First-principles data

Formula  Symmetry  measured  Theory  Result
Lu2Sc3Pd5Bi5  I-4m2  -  HSE06  calculated direct band gap 0.25 eV
chalcopyrite silver indium selenide  I-42d  band gap = 1.18 eV, density = 5.81 g/cm³ (chalcopyrite, X-ray)  HSE06+D3  calculated direct band gap 1.00 eV; density ρ 5.87 g/cc
tetragonal gadolinium cuprate  I4/mmm  -  r2SCAN  calculated direct band gap 0.97 eV
KInSnS4  P2/m  -  r2SCAN+rVV10  calculated direct band gap 1.62 eV
trigonal IrMo2Te4I3  P312  -  HSE06  calculated direct band gap 1.42 eV
trigonal Bi2Ge2Te5  P3m1  -  HSE06  calculated direct band gap 0.57 eV
orthorhombic Zn3Al2Te6  Pmm2  -  HSEsol  calculated direct band gap 1.52 eV; density ρ 5.19 g/cc; decomposition energy ΔEd (compound minus competing phases) 28 meV atom⁻¹
β-cristobalite aluminum phosphate  F-43m  -  HSE06  calculated direct band gap 7.13 eV
RuI3  Pmmn  -  HSE06  calculated direct band gap 1.05 eV
cotunnite-type PbBr2  Pnma  band gap = 4.1 eV (8 K, two-photon excitation spectroscopy)  HSE06  calculated direct band gap 4.15 eV
rhombohedral Sn3Ir2S3  R-3  -  HSE06  calculated direct band gap 0.39 eV
monoclinic K2NaSbS3  Cc  -  HSE06  calculated direct band gap 3.49 eV
monoclinic Zn2GaSi2As5  C2  -  HSE06  calculated direct band gap 1.84 eV
monoclinic BiCdO2Br  P21/m  -  HSE06  calculated direct band gap 3.88 eV
RbReCl4  Cmcm  -  HSE06  calculated direct band gap 1.67 eV; bandgap calculated with spin–orbit coupling (SOC) 1.63 eV
orthorhombic CsZnGaS3  C2221  -  HSE06  calculated direct band gap 3.95 eV